Calculated properties

Compound  Symmetry  Case  Theory  Remark  Result  measured
Zr2Zn2GaAl  No. 187  -  PET-OMAD-S (machine-learned potential)  -  shear modulus (VRH average) 76.27 GPa; Hill Young's modulus EH 185.8 GPa; elastic tensor component C11 216.1 GPa; elastic tensor component C12 61.62 GPa; elastic tensor component C13 68.28 GPa; elastic tensor component C33 165.4 GPa  -
Sc2CdO4  No. 160  -  MACE-MPA-0 (machine-learned potential)  without LO-TO splitting  top zone-centre optical mode 572 cm-1  -
BeZn2Se3  P3m1  at 1 GPa  PBEsol  -  theoretical minimum vertical band gap 1.885 eV  -
Li6YLuAs4  C2/m  -  PBEsol  -  cell volume per atom 16.7 Å³/atom  -
Zr6CdAg  No. 200  -  MACE-MPA-0 (machine-learned potential)  -  lowest Γ-point phonon frequency excluding acoustic modes (imaginary reported as negative) 86.67 cm-1  -
Hf6N2O  No. 162  -  HISS  -  density of states within about 0.2 eV of the Fermi energy 0.485 states/eV per atom; shear modulus (VRH average) 122.7 GPa; Hill Young's modulus EH 304.8 GPa; elastic tensor component C11 361.4 GPa; elastic tensor component C12 119.4 GPa; elastic tensor component C13 106.8 GPa  -
Pb2CdSn2S5  No. 166  biaxially strained by +1.5% in the (0001) plane, cell otherwise fixed  r2SCAN  -  strain-induced change in total energy 4.697 meV per atom; average in-plane stress (tensile positive) 1.984 GPa  -
CsSbCl6  No. 148  ε_biax = +1.2% in the (0001) plane  RS-DDH  -  theoretical band gap 4.82 eV  -
ZrNbMoP3  R3  -  r2SCAN+SOC  -  cell volume per atom 16.3 Å³/atom  -
AgTlSSe  I212121  -  r2SCAN  -  cell volume per atom 27.4 Å³/atom  -
HfAg2Zn  No. 225  -  HSE06  -  cell volume per atom 17.6 Å³/atom  -
LaNiMnGe2  No. 22  -  HSE06  -  theoretical band gap 0.00 eV  -
CsRbCa2P2  P4mm  -  r2SCAN  without LO-TO splitting  top zone-centre optical mode 246 cm-1  -
GePb2Te3  No. 164  under 2 GPa  HSE06  -  cell volume per atom 30.5 Å³/atom  -
SnHfSi2O7  C2  -  r2SCAN  -  mean interatomic distance between silicon and its 4 nearest neighbouring atoms 1.633 angstrom  -
CdMg4STe4  No. 44  -  LDA  doubtful: it includes the strain energy of another functional's geometry  enthalpy of formation -0.80 eV atom⁻¹  -
TlCdRhBr6  No. 149  -  PET-MAD-S 1.6 (machine-learned potential)  -  cell volume per atom 33.1 Å³/atom  -
Ba2Ag2SeTeH2  No. 99  with the lattice vectors of Ba2Ag2SeTeF2  HSE06  -  theoretical minimum vertical band gap 2.255 eV  -
CaScSeS  No. 160  -  PET-MAD-S 1.6 (machine-learned potential)  without LO-TO splitting  top zone-centre optical mode 286 cm-1  -
SnSe2  No. 166  -  r2SCAN+D3(BJ)-ATM  -  cell volume per atom 27.0 Å³/atom  SnSe2 (P-3m1): volume = 25.74 Å³/atom (diffraction)
LiBa4B3N6  No. 229  -  PBEsol  -  theoretical band gap 2.11 eV  -
scheelite-type YVO4  -  -  PBEsol  -  bulk modulus 154 GPa  bulk modulus = 138 GPa (powder, high-pressure XRD)
ilmenite NiTiO3  -  -1% axial strain in the [0001] direction  PBEsol  not the ground state  net magnetization 0.40 μB per atom  unstrained NiTiO3 (R-3): saturation moment per atom = 0.446 μB (in a saturating field, 1.5 K, pulsed-field magnetisation)
YbOCl  R-3m  at 6 GPa  r2SCAN+D3(BJ)  -  volume strain εV -8.896 %  -
TiCoPtAl  No. 119  -  EAM (force field)  doubtful: it relaxed to a cell whose proportions differ from the given one's by over 8%  bulk modulus 176 GPa  -
Ti3PtZn2  No. 164  -  optB86b-vdW  -  cell volume per atom 15.4 Å³/atom  -
ScCu4Ga  No. 216  -  rev-vdW-DF2  -  cell volume per atom 13.8 Å³/atom  -
Al3B2P3Sb2  R3m  on the lattice of Al3B2P3As2  optB86b-vdW  -  density of states within about 0.2 eV of the Fermi energy 0.154 states/eV per atom  -
Rb2LiScF6  Fm-3m  -  N12  without LO-TO splitting  top zone-centre optical mode 497 cm-1  -
Gd3Cu2AgO6  No. 12  -  r2SCAN  -  bulk modulus 119 GPa  -
monoclinic NiP2  No. 15  biaxially strained by +3% in the (010) plane, cell otherwise fixed  revTPSS  -  theoretical band gap 0.35 eV  unstrained NiP2 (monoclinic, C2/c): band gap = 0.5 eV (polycrystal, thermal gap extrapolated to 0 K, resistivity vs temperature)
ScCu5  No. 216  -  HSE06  -  cell volume per atom 13.7 Å³/atom  -